Simulation summary

Cu₂Sn₂Sr (I4/mmm, tetragonal) / r²SCAN / real permittivity ε′ at 633 nm 5.5 / imaginary part of the relative permittivity at 633 nm 11
Rh₄Si₄Y₃ (Immm, orthorhombic) / r²SCAN / minimum Si–Si interatomic distance 2.35 Å / shortest Rh–Si distance 2.37 Å / shortest Y–Si distance 3.06 Å
Au₃Ba₂PdSb₄ (P-4m2, tetragonal) / r2SCAN+rVV10 / barium electric field gradient (V_zz) -1.40 ×10²¹ V/m² / barium electric field gradient (EFG) asymmetry parameter 1 / Ba quadrupolar coupling constant C_Q (absolute value) 7.97 MHz / highest Ba NQR frequency 4.60 MHz / palladium electric field gradient (V_zz) -0.54 ×10²¹ V/m² / palladium electric field gradient (EFG) asymmetry parameter 0.00
Bi₂SbTe₃ (P-3m1, trigonal) / r2SCAN+rVV10 / number of 6s electrons per bismuth atom in filled states 1.9 / mean energy of the filled bismuth 6s states measured from the Fermi level -11.09 eV / number of 6p electrons per bismuth atom in filled states 2.9 / mean energy of the filled bismuth 6p states measured from the Fermi level -3.21 eV / number of 5s electrons per antimony atom in filled states 1.9 / mean energy of the filled antimony 5s states measured from the Fermi level -9.44 eV
ordered MoAs₀.₅P₁.₅ (Cm, monoclinic) / r²SCAN / DOS at the Fermi level 0.17 per eV per atom
SrNi2Zn (R-3m) / r²SCAN / imaginary part of the interband dielectric function at 3 eV 7.6 / imaginary part of the interband dielectric function at 5 eV 2.4
CaIn₃La₁₂ (P4/mmm, tetragonal) / r²SCAN / m(Ca) 0.07 Bohr magnetons
HfTi3Bi (C2/m) / r²SCAN / minimum Ti–Ti interatomic distance 2.77 Å / shortest Hf–Ti distance 2.88 Å / shortest Ti–Bi distance 2.90 Å
ordered SrGa₂.₅Al₁.₅ (P-4m2, tetragonal) / r²SCAN / Bader volume averaged over Sr sites 19.5 Å3 / Bader volume averaged over Ga sites 23.6 Å3 / Bader volume averaged over Al sites 19.0 Å3
AlY₆Zn₅ (Cmmm, orthorhombic) / r²SCAN / absorption cross section per unit volume of a small sphere in water from 400 to 700 nm 15 μm²/μm³ / absorption cross section per unit volume of a small sphere in water from 700 to 1350 nm 5.4 μm²/μm³
K₂CrF₆ (potassium hexafluorochromate(IV)) (P6₃mc, hexagonal) / r2SCAN+U / E above hull 6 meV/atom / mass density 3.12 g/cm^3
BSi₃V₅ (P6₃/mcm, hexagonal) / r²SCAN / volume 11.9 Å^3/atom
NbPtZn (Immm) / r²SCAN / hyperbolic spectral bandwidth Δ(ħω) 0.00 eV / mean ε2 over 800–2500 nm (interband only, no Drude term) 38
La3SnC (Pm-3m) / r²SCAN / formation enthalpy -0.62 eV/atom
C14H18O6 (P-1) / r2SCAN+rVV10 / volume 8.2 Å^3/atom; vs experiment: volume 8.98 Å³/atom (296 K, diffraction)
In₃Pt₂Sr (Cmcm, orthorhombic) / r²SCAN / Bader volume averaged over Sr sites 20.0 Å3 / Bader volume averaged over Pt sites 24.8 Å3 / Bader volume averaged over In sites 22.0 Å3
CrCs₃F₆ (C2/m, monoclinic) / r2SCAN+U shifted to the HSE06 gap / optical absorption edge at 1 μm⁻¹ (direct transitions only) 7.96 eV / computed absorption onset energy minus bandgap 1.98 eV / optical absorption edge at 10 μm⁻¹ (direct transitions only) 8.57 eV / direct contribution to the absorption coefficient at 589 nm 0.00 per μm / limiting efficiency of a 0.5-micrometre-thick solar cell based on the direct absorption spectrum 0.0 %
NiZr₄ (P-1, triclinic) / r²SCAN / stiffness coefficient c11 145 GPa / stiffness coefficient c12 94.2 GPa / stiffness coefficient c13 97.5 GPa / stiffness coefficient c22 132 GPa / stiffness coefficient c23 60.9 GPa / stiffness coefficient c33 156 GPa
As₂Ba₂Mn₃O₂ (I4/mmm, tetragonal) / r²SCAN / number of 4p electrons per arsenic atom in filled states 4.5 / mean energy of the filled arsenic 4p states measured from the Fermi level -3.60 eV / number of 2p electrons per oxygen atom in filled states 5.2 / mean energy of the filled oxygen 2p states measured from the Fermi level -4.55 eV
Zr4AlSnN2 (P-6m2) / r²SCAN / Bader volume averaged over Zr sites 14.6 Å3 / Bader volume averaged over Al sites 24.2 Å3 / Bader volume averaged over Sn sites 26.8 Å3 / Bader volume averaged over N sites 12.5 Å3
ErNiSi₃ (Cmmm, orthorhombic) / r²SCAN / reflectance at a wavelength of 450 nm 51 % / reflectance at a wavelength of 550 nm 51 % / reflectance at a wavelength of 633 nm 50 % / reflectance at a wavelength of 650 nm 50 %
BiSi₂Zr₅ (I4/mcm, tetragonal) / r²SCAN / absorption cross section per unit volume of a small sphere in water from 400 to 700 nm 15 μm²/μm³ / absorption cross section per unit volume of a small sphere in water from 700 to 1350 nm 6.5 μm²/μm³
MnNi5 (Amm2) / r²SCAN / G-modulus 83.0 GPa / Young modulus 217 GPa / ν 0.31 / mass density 8.74 g/cm^3 / bulk modulus 190 GPa / universal anisotropic index 0.29
Ca5Pd2In (I4/mcm) / r²SCAN / formation enthalpy -0.59 eV/atom
Ga₃SiY₂ (Pmm2, orthorhombic) / r²SCAN / ρλ product along the least favorable axis 24.2 ×10⁻¹⁶ Ω m²
AlCa₆Mg₃ (P2₁/m, monoclinic) / r²SCAN / formation enthalpy -0.08 eV/atom
Na₂NiO₁₄P₄Zr (P1, triclinic) / r2SCAN+U / E above hull 23 meV/atom / mass density 3.42 g/cm^3
Cs₂InLiP₂ (Ibam, orthorhombic) / r2SCAN+rVV10 / occupied P 3p band center relative to the valence band maximum -1.42 eV
BrCl₃Mo (P-1, triclinic) / r2SCAN+U+rVV10 / Bader volume averaged over Mo sites 13.0 Å3 / Bader volume averaged over Br sites 30.5 Å3 / Bader volume averaged over Cl sites 28.5 Å3
V2Ni9Zn (P4/mmm) / r²SCAN / plasma energy ħω_p 2.09 eV / root mean square (RMS) electron velocity on the Fermi surface 3.05 ×10⁵ m/s / bulk resistivity × electron mean free path 41.6 ×10⁻¹⁶ Ω m² / plasma frequency along the direction where it is lowest 1.93 eV / plasma frequency along the direction where it is highest 2.17 eV / best-axis ρλ 39.3 ×10⁻¹⁶ Ω m²
Ca₉Co₄O₂₄Y₃ (P1, triclinic) / r2SCAN+U / electron band mass 37.00 m₀
Ga₂Mg₃Sr (C2/m, monoclinic) / r²SCAN / imaginary part of the interband dielectric function at 3 eV 13 / imaginary part of the interband dielectric function at 5 eV 2.9